Task: estimate the PBEsol+U result for MnZn2WO6 (space group P1) (120° spin spiral).
Answer: net magnetic moment μ 0.00 Bohr magnetons per atom

Q: What does r2SCAN give for Mg3Y3AgCuZn (space group P-6)?
A: The formation energy from the elements is -0.29 eV atom⁻¹.

Task: estimate the PET-MAD-S 1.6 (machine-learned potential) result for Sc2BiSe (space group Pmmn).
Answer: Voigt–Reuss–Hill shear modulus 36.69 GPa, E_Hill 92.87 GPa, ν (Hill average) 0.265, longitudinal wave velocity of the polycrystalline aggregate 4.158 km s⁻¹, transverse elastic wave velocity in the polycrystal 2.349 km s⁻¹ and θ_D from elastic constants 271.2 K

Task: estimate the r2SCAN result for TaMoCo5Cu (space group P4/mmm).
Answer: formation energy from the elements 0.09 eV atom⁻¹

Q: What does PBEsol give for CrNiSi (space group Pnma) (parallel (FM) spin order)?
A: The a is 5.673 Å, the lattice parameter b is 3.580 Å, the cell length c is 6.814 Å, the theoretical density is 6.661 g cm⁻³ and the ⟨d_NN⟩ is 2.306 Å.
When CrNiSi (Pnma) is measured, a = 5.667, b = 3.613, c = 6.887 Å (powder, Guinier X-ray diffraction, on the paper's own axes).

Task: estimate the HSE06 result for CrBiS2 (space group C2/m).
Answer: formation energy from the elements -0.74 eV atom⁻¹

Task: estimate the MACE-MPA-0 (machine-learned potential) result for HgTl4P4Te (space group R3m).
Answer: bulk elastic modulus 49 GPa

Q: What does HSE06 give for α-PbO2-type germanium dioxide (space group Pbcn) (-3% biaxial (010) strain at constant perpendicular cell length)?
A: The calculated direct band gap is 5.010 eV, the E(ε) − E(0) is 36.41 meV atom⁻¹ and the mean in-plane stress (negative in compression) is -22.04 GPa.
As measured, unstrained GeO2 (rutile, P42/mnm) has a band gap of 4.68 eV (10 K, optical absorption).

Task: estimate the PBEsol result for CaSnO3 (space group R-3) (+0.75% shear strain between [1-100] and [11-20]).
Answer: lowest photon energy hν with α ≥ 10 μm⁻¹ 4.049 eV, reflectivity at 589 nm 12.26 %, refractive index at 589 nm 2.078, imaginary refractive index (589 nm) 0.000, refractive index at 193 nm 2.429 and imaginary refractive index (193 nm) 0.535

Task: estimate the MACE-MPA-0 (machine-learned potential) result for Rb2MnCl4 (space group I4/mmm).
Answer: atomic volume 30.5 A^3/atom
Measurements on it find a volume of 29.40 Å³/atom (diffraction).

Task: estimate the r2SCAN result for Sr2In3GaO8 (space group R-3m).
Answer: atomic volume 14.4 A^3/atom

Task: estimate the PBEsol result for In4S4SeTe (space group C2/m).
Answer: mean density of states in a window of roughly ±0.2 eV centred on E_F 0.411 states/eV per atom

Task: estimate the GLLB-SC result for Mg4SSe3 (space group Amm2) (+1.2% isotropic strain within the (001) plane).
Answer: hole eff. mass (directional harmonic avg.) 0.783 m0

Q: What does PBEsol give for Cu2ZnPbTe4 (space group Aem2) (cell parameters taken from Cu2ZnGeTe4)?
A: The mean density of states in a window of roughly ±0.4 eV centred on E_F is 0.380 states/eV per atom.

Task: estimate the r2SCAN+D3(BJ) result for Ga5Al3Se7S (space group P3m1) (P = 0.5 GPa).
Answer: atomic volume 23.8 A^3/atom

Q: What does BLYP give for Fe5Si (space group P-62m) (+0.5% biaxial strain in the (0001) plane)?
A: The net magnetic moment μ is 1.92 Bohr magnetons per atom.

Q: What does HSE06 give for KFeO3 (space group R-3)?
A: The calculated direct band gap is 2.551 eV and the largest local spin magnetic moment μ_spin is 2.827 μ_B.

Q: What does HSEsol give for a two-dimensional crystal of GaB3N2P2?
A: The calculated direct band gap is 3.093 eV.

Q: What does r2SCAN0 give for monoclinic Cu2SiS3 (space group Cc)?
A: The calculated E_gap is 3.46 eV.
Experimentally, Cu2SiS3 (Cc) has a band gap of 2.56 eV (powder).

Task: estimate the HSE06 result for AgPbOBr (space group P4/nmm).
Answer: calculated direct band gap 1.179 eV

Q: What does HSE06 give for Ta2O5 (tantalum pentoxide) (space group C2/m)?
A: The atomic volume is 18.0 A^3/atom.
Experimentally, Ta2O5 (Pmmm) has a volume of 12.73 Å³/atom (diffraction).

Task: estimate the PBEsol result for TaMoIrRh (space group Pmmm).
Answer: atomic volume 14.9 A^3/atom

Task: estimate the r2SCAN result for CrCo (space group R-3m).
Answer: atomic volume 10.6 A^3/atom

Task: estimate the PBEsol result for LaScAl2O6 (space group Imm2).
Answer: atomic volume 10.2 A^3/atom